Simulation summary

Formula; Symmetry; Case; measured; Method; Remark; Result
Cr5C2Se; Cmmm; -; -; DFT-r2SCAN; -; volume 12.9 Å³/atom
Ni3Fe5AlCr3O15N; Cm; -; -; DFT-r2SCAN; -; formation energy -1.85 eV/atom
TiRuS3; Pna21; -; -; r²SCAN+rVV10; -; magnetic moment 0.00 μB/atom
Cr2Zn; P-3m1; (01-11) surface plane; -; DFT-r2SCAN; -; work function 4.40 eV
Y2TaO5; Pnma; -; -; DFT-r2SCAN; -; magnetic moment 0.02 μB/atom
Cu2Sn2O5; Pc; -; -; r²SCAN+rVV10; -; magnetic moment 0.00 μB/atom
Sc3Nb2Ge3; P63/mcm; -; -; DFT-r2SCAN; -; bulk modulus 123 GPa
graphitic ZnO; -; -; ZnO (P63mc): band gap = 3.37 eV (powder, 10 K, photoluminescence); DFT-r2SCAN; -; calculated band gap 1.49 eV
CoSbO2(PO4); P-1; -; -; r²SCAN+U+rVV10; -; formation energy -1.84 eV/atom
BaCoInO4; P-1; -; -; r²SCAN+U; -; "largest atomic moment 2.87 μB; magnetisation 0.00 T; lead of parallel spins over the best other order -160 meV per magnetic atom"
Cs2KZrSF5; I4mm; -; -; DFT-r2SCAN; -; bulk modulus 23 GPa
Zr2VFe3; P63/mmc; -; -; DFT-PBEsol; -; magnetic moment 0.00 μB/atom
TaV3Ru4; Im-3m; -; -; DFT-r2SCAN; -; volume 14.1 Å³/atom
K2NaScAl2V8Si14O46; P1; -; -; r²SCAN+U+rVV10; -; "density 2.28 g/cm³; energy above competing phases 75 meV/atom"
Si2Te3; P6122; scheme: MBD, parts: chains; -; the tool for HSE06 with many-body dispersion; -; binding energy of chains in HSE06 without a dispersion term -14 meV/Å
MnGeSi2N5; P21/c; -; -; DFT-r2SCAN; -; volume 11.3 Å³/atom
Sn2C; Cmcm; -; -; DFT-r2SCAN; -; formation energy 0.36 eV/atom
half-Heusler GdPtSb; -; -; -; DFT-r2SCAN; -; "density 10.81 g/cm³; cohesive energy 5.38 eV/atom"
Ni2Hf2Ti3O12; Pc; -; -; r²SCAN+U; -; "calculated least direct gap 3.02 eV; calculated band gap with spin-orbit coupling 2.90 eV"
DyMnCo4; P63mc; -; -; DFT-r2SCAN; 4f moments left out; magnetic moment 1.73 μB/atom
CoSe2; P-3m1; -; -; r²SCAN+rVV10; -; magnetic moment 0.00 μB/atom
WOSe; P3m1; -; -; r²SCAN+rVV10; -; magnetic moment 0.00 μB/atom
Ba4CuN3; P2/m; -; -; r²SCAN+rVV10; -; formation energy -0.57 eV/atom
AgTiO2; Pmmn; -; -; r²SCAN+U; -; "density 5.96 g/cm³; energy above competing phases 72 meV/atom; states at Fermi level 0.11 per eV per atom"